HSE06@PBE run on indium(II) telluride, two-dimensional (2D) nanosheet, two layers, parallel, Te over Te finished: calculated direct gap Eg,dir = 1.882 eV
PBEsol run on NbTaAsP in Imm2 finished: cell volume per atom = 16.3 Å³/atom
rev-vdW-DF2 run on tantalum disulphide, two-dimensional (2D) nanosheet, two layers, parallel, S over Ta finished: WF = 5.30 eV
PBE run on PdPt3Si4 in Pm (remark: doubtful: it includes the strain energy of another functional's geometry) finished: heat of formation = -0.63 eV atom⁻¹
AM05 run on zincblende indium monoantimonide finished: calculated band-gap energy = 0.00 eV [lab value: band gap 0.18 eV (zincblende, 298 K)]
LAK run on tungsten(IV) sulfide, two-dimensional (2D) nanosheet, two layers, parallel, S over W (remark: doubtful) finished: electron affinity χ = 3.88 eV
PBEsol run on HfTi in P-6m2, 1 + 1 superlattice finished: cell volume per atom = 19.2 Å³/atom
LDA run on Pt2SeTe, sheet finished: DOS near EF (about ±0.2 eV) = 0.616 states/eV per atom
PBE run on niobium(III) nitride in I4_1md finished: cell volume per atom = 10.9 Å³/atom [lab value: NbN (Fm-3m): volume 10.52 Å³/atom (diffraction)]
PBE run on nickelous bromide, two-dimensional (2D) nanosheet, two layers, turned 180°, Br over a deeper Br finished: largest atomic spin magnetic moment = 1.406 μ_B
HSE06@PBE run on InSe, sheet, two layers, turned 180°, Se over a hollow finished: calculated band-gap energy = 1.55 eV
LDA run on iron dibromide, two-dimensional (2D) nanosheet, two layers, parallel, Br over a deeper Br finished: net magnetic moment μ = 1.33 Bohr magnetons per atom